First-principles data

1. Pt5SSe8Te in P3m1, neutral Pt vacancy (site 5 of 5), 45-atom cell, from the pure elements: HSE06+D3(BJ) (remark: doubtful: it includes the strain energy of another functional's geometry) energy of formation 3.54 eV
2. NbIr, (101) surface slab, about 9 Å thick, with Mn for the outermost Nb: MGGAC theoretical energy band gap 0.00 eV
3. YSc3Ni4 in R-3m, (10-10) surface, 6.4 Å film: PET-OMat-S (machine-learned potential) specific surface energy 1.35 J m-2
4. Mg2Cd3S3Te2 in R3m, (11-20) surface, 6.4 Å film: HSE06 hybrid DFT theoretical energy band gap 2.60 eV
5. orthorhombic Cd$_4$Zn$_3$Te$_7$ in Imm2, neutral vacancy on the Zn sublattice (VZn) (site 3 of 3), 28-atom cell, from the pure elements: r²SCAN+D4 (remark: doubtful: it includes the strain energy of another functional's geometry) energy of formation 2.79 eV
6. B19 WIr in Pmma: r²SCAN+SOC cell volume per atom 14.9 Å³ per atom; vs experimental value: volume = 14.78 Å³/atom (diffraction)
7. tetragonal La$_2$Pd$_4$BiSb$_3$ in P$\bar{4}$m2, neutral native Sb interstitial ($\mathrm{Sb_{i}}$), 30-atom cell, from the pure elements: DFT (PBEsol) energy of formation 1.86 eV
8. Ga4Al2P3Sb3 in Cm: HSE06 hybrid DFT (remark: doubtful: it includes the strain energy of another functional's geometry) E$_f$ -0.34 eV per atom
9. tetragonal MgAg$_2$Cu in I$\bar{4}$m2, (100) face, 3.9 Å film: r²SCAN+rVV10 specific surface energy 1.25 J m-2
10. orthorhombic FrCuO$_2$ in Cmcm, (100) face, 5.5 Å film: DFT (PBEsol) specific surface energy 0.13 J m-2
11. orthorhombic lanthanum iodide in Cmcm, 2D sheet, 1 layer: rVV10 E$_f$ -1.84 eV per atom
12. monoclinic Mg$_3$HfZr$_2$N$_6$ in C2/m: PET-OMat-S (machine-learned potential) bulk modulus K 175 GPa
13. skutterudite BaRu$_4$Sb$_{12}$, Ru-site Pt (PtRu), 1 in 8: HSE06 hybrid DFT density of states N(E) averaged over approximately E$_F$ ± 0.4 eV 0.304 states/eV per atom
14. rhombohedral Ba$_3$LaY$_3$O$_9$ in R3: r2SCAN meta-GGA (remark: doubtful: the cell and its end members may not have kept one structure) ΔH$_{mix}$ relative to Ba$_3$Y$_4$O$_9$ (R3) and Ba$_3$La$_4$O$_9$ (R3) 3.798 meV/atom
15. LaIrZn in Imma: DFT (PBEsol) density of states N(E) averaged over approximately E$_F$ ± 0.4 eV 0.655 states/eV per atom
16. hexagonal Zr$_4$InC$_2$Se in P$\bar{6}$m2: r2SCAN meta-GGA unit cell dimension a 3.422 Å, c 13.78 Å